Simulation summary

Measurements on ZnO (P63mc) at ambient pressure find an electron mass of 0.286 m_e (cyclotron mass at 117 meV photon energy, cyclotron resonance). When wurtzite ZnO (P63mc) (at 6 GPa) is calculated with PBE, the mean electron mass is 0.14 electron masses.

We ran SCAN on α-GeTe ((0001) in-plane biaxial strain of +1.6%) and found that its mean electron mass is 0.40 electron masses.

When ordered Mg0.5Zn0.5O (No. 123) ((001) in-plane biaxial strain of -1.2%) is calculated with PBE, the mean electron mass is 0.25 electron masses.

When antifluorite Li2Te (uniaxially strained by +1.2% along [111]) is calculated with LDA, the mean electron mass is 0.35 electron masses.

When rutile MgF2 (No. 136) (under 4 GPa) is calculated with PBE, the mean electron mass is 0.52 electron masses.

When unstrained BP (zincblende, F-43m) is measured, the electron mass is 0.67 m_e (300 K). We ran WC on zinc-blende BP (No. 216) ((111) in-plane biaxial strain of -4.5%) and found that its mean electron mass is 0.35 electron masses.

In experiments on unstrained ZnS (P63mc), the electron mass is 0.28 m_e (experimental value quoted from Madelung's 1992 compilation). We ran PBEsol+D3 on wurtzite ZnS (P63mc) (-3% biaxial strain in the (0001) plane, other dimensions held) and found that its mean electron mass is 0.19 electron masses.

When NaNCO (No. 160) is calculated with SCAN, the mean electron mass is 0.62 electron masses.

We ran PBE on O3-NaCoO2 (R-3m) (+1% biaxial strain in the (0001) plane) and found that its mean electron mass is 1.14 electron masses.

When ordered Mg0.5Zn0.5Se (No. 166) is calculated with PBE, the mean electron mass is 0.22 electron masses.

We ran WC on K2Te (No. 225) (+2% strain along the [001] axis, no transverse cell relaxation) and found that its mean electron mass is 0.29 electron masses.

We ran AM05 on CuAu-ordered Ga0.5Al0.5As (No. 115) (+1.6% strain along the [001] axis, no transverse cell relaxation) (remark: doubtful) and found that its mean electron mass is 0.07 electron masses.

When ordered Cd0.5Zn0.5S0.5Se0.5 (No. 160) is calculated with PBEsol, the mean electron mass is 0.10 electron masses.

When ScGaAl2N4 (I-4) is calculated with r2SCAN, the mean electron mass is 0.81 electron masses.

When NaCl-type BaTe is calculated with WC, the mean electron mass is 0.33 electron masses.

When ordered Na1.25Li0.75Te (No. 215) is calculated with PBEsol, the mean electron mass is 0.22 electron masses.